Calculated properties

intermetallic Y₂NbPd₉ (No. 123); r2SCAN; V/N 16.5 A^3/atom
Ba3ScInSb4 (Cc); r2SCAN; ρ 5.02 g/cm3; cohesive energy 3.62 eV atom⁻¹
CuAs2O6 (C2/m); r²SCAN+U; maximum local moment m_max 0.78 Bohr magnetons; μ0M 0.00 T; energy gain of the FM state over the most stable alternative spin configuration -9 meV per magnetic atom
B₃NO₆ (No. 5); r2SCAN; calculated E_gap 1.44 eV
MoZn5 (Cmmm); r²SCAN+DMFT at 600 K with a fixed double counting; magnetic-ion PDOS normalized to the total DOS at the poorer DMFT gap edge (0 when the gap is absent or determined by a wide band) 0.00 %
rubidium calcium manganese phosphide Rb₂CaMn₄P₄ (No. 139); HSE06; calculated minimum vertical gap between the valence and conduction bands 1.33 eV
AgRuO(PO₄) (No. 15); HSE06+D3; calculated minimum vertical gap between the valence and conduction bands 1.95 eV; ρ 5.84 g/cm3
CrPS₄ (chromium thiophosphate) (No. 12); r²SCAN+rVV10; V/N 20.2 A^3/atom [expt.: CrPS4 (C2): volume = 20.16 Å³/atom (diffraction)]
Li26AgBi9 (P63/mcm); HSE06 (remark: without spin-orbit coupling); calculated E_gap 0.63 eV
NiTe3O8 (Ia-3), (110) surface, no spin; r²SCAN+rVV10 (remark: may be polar); specific surface energy 0.98 J m-2
intermetallic Nb₂MnBe₂Al (No. 63); PBEsol; bulk elastic modulus 161 GPa
Mn4NH3 (Pm-3m), double counting: fixed, bands: pbesol, kelvin: 600; PBEsol+DMFT at 600 K with a fixed double counting; magnetic-ion PDOS normalized to the total DOS at the poorer DMFT gap edge (0 when the gap is absent or determined by a wide band) 0.00 %; average long-lived magnetic moment of the Mn atoms from DMFT 2.66 Bohr magnetons